crystal, space group, system, functional, remark, result, measured
A15 Mo3Ga, #223, -, "PET-OMATPES (a learned potential that was trained on r2SCAN), at its own relaxed structure and not DFT's", -, atomic volume 15 A^3/atom, "volume = 15.05 Å³/atom (45 K, diffraction)"
NaMnF3, #62, -, B3LYP, -, C33 95.6 GPa; C44 22.9 GPa; C66 26.3 GPa, -
NiAs-type NiS, -, -, r2SCAN+rVV10, in its own antiferromagnetic order, net magnetization 0.0 μB per atom, -
Sr2SnS3F2, #62, geometry optimized with r2SCAN, r2SCAN0, -, calculated VBM–CBM gap 4.2 eV, Sr2SnS3F2 (orthorhombic): band gap = 3.06 eV
pyrite-type RuO2, -, -, vdW-DF-cx, -, unit-cell edge length a 4.831 angstrom, a = 4.859 Å (time-of-flight neutron powder diffraction)
Pb5S2I6, #12, -, B3LYP, it relaxed far from the starting structure, calculated VBM–CBM gap 3.0 eV, "optical gap = 2.0 eV (single crystal, 298 K, approximate value, reflectance)"
Yb2Ni12P7, P-6, -, r2SCAN+D4, -, μ_spin(Ni) 0.00 Bohr magnetons, -
TlBiS2, #166, geometry: r2SCAN-rVV10, HISS, -, calculated VBM–CBM gap 1.0 eV, band gap = 0.4 eV
GdAg2, #139, -, BEEF-vdW, -, unit-cell edge length a 3.827 angstrom; cell length c 9.529 angstrom, "a = 3.728, c = 9.296 Å (MoSi2 type, X-ray diffraction)"
C15 YFe2, -, -, "MACE-MPA-0 (a learned potential that was trained on PBE), at its own relaxed structure and not DFT's", -, atomic volume 16 A^3/atom, -
YbVO4, #141, -, BEEF-vdW, -, atomic volume 14 A^3/atom, volume = 12.87 Å³/atom (diffraction)
CsOH, #36, -, optB88-vdW, -, atomic volume 18 A^3/atom, -